## Pr4Ni3C5 in C2/m, (101) surface, no spin
r²SCAN results
surface energy: 1.3 J/m²

## PrRhIn4 (110) surface in No. 63
r2SCAN+rVV10 results
work function: 3.9 eV

## BaAu2S2 in No. 141
HSE06 results
volume: 27 Å³ per atom
measured: volume = 26.10 Å³/atom (293 K, diffraction)

## ZrCoGa in P-62m
r2SCAN+DMFT at 600 K with a fixed double counting results
daylight transmittance of a metal's 10 nm film by DMFT: 16 %
paramagnet's gap in DMFT's optics: 0.0 eV
weight of the conductivity under 0.5 eV by DMFT, as a share of the bands': 91 %
absorption coefficient at 5000 nm by DMFT: 25.2 per μm
reflectance at 5000 nm by DMFT: 83 %
solar absorptance of a flat surface by DMFT: 44.5 %

## barium nitride hydride in No. 166
r2SCANh results
remark: without LO-TO splitting
highest zone-center phonon frequency: 678 cm⁻¹

## rock-salt YTe in Fm-3m
PBEsol results
density: 6.40 g/cm³
energy above competing phases: 38 meV/atom
states at Fermi level: 0.57 per eV per atom

## magnesium scandium selenide spinel, gap: HSE06, wavelength: 589, thickness: 500
r2SCAN with independent particles and HSE06's gap, where absorption reaches 1 per μm results
remark: 0.41 eV above the gap
photon energy at which absorption reaches 1 per μm: 2.44 eV

## Sr2PCl in No. 166
r2SCAN+rVV10 results
lattice thermal conductivity along a at 300 K by the Boltzmann equation in r2SCAN: 3.32 W/(m K)
lattice thermal conductivity along b at 300 K by the Boltzmann equation in r2SCAN: 3.32 W/(m K)
lattice thermal conductivity along c at 300 K by the Boltzmann equation in r2SCAN: 1.57 W/(m K)
free path beyond which half of the heat is carried at 300 K by the Boltzmann equation in r2SCAN: 13.2 nm
mean lattice thermal conductivity with one isotope of each element at 300 K by the Boltzmann equation in r2SCAN: 2.76 W/(m K)
share of the heat-carrying phonons' scattering that is by four-phonon collisions at 300 K by the Boltzmann equation in r2SCAN: 22.1 %

## Li2CdSnSe4 in Pmn21
r²SCAN results
electron-phonon coupling λ with 0.05 holes per atom in r2SCAN: 0.371
logarithmic mean energy of the phonons that couple with 0.05 holes per atom in r2SCAN: 6.4 meV
superconducting temperature by anisotropic theory with 0.05 holes per atom in r2SCAN: 0.1 K
superconducting temperature with 0.05 holes per atom in r2SCAN: 0.1 K

## Cd4Se3S in Pmn21
r²SCAN results
electron-phonon coupling λ with 0.1 holes per atom in r2SCAN: 0.19
logarithmic mean energy of the phonons that couple with 0.1 holes per atom in r2SCAN: 6.7 meV
superconducting temperature by anisotropic theory with 0.1 holes per atom in r2SCAN: 0.0 K
superconducting temperature with 0.1 holes per atom in r2SCAN: 0.0 K

## FeV3(PO4)6 (01-12) surface in No. 146
r2SCAN+U results
remark: may be polar
surface energy: 0.8 J/m²

## rhodium (110) surface in No. 225
r²SCAN results
surface energy: 2.7 J/m²

## potassium hexaboride in No. 221
r²SCAN results
bulk modulus: 139 GPa

## Th3InC2 in No. 194
r²SCAN results
net magnetic moment: 0.0 μB per atom

## Ho3GaS6 in No. 36
r2SCAN+rVV10 results
volume: 22 Å³ per atom

## BaZnPF in No. 129
HSE06 results
computed least direct gap: 1.23 eV
computed band gap with spin-orbit coupling: 1.19 eV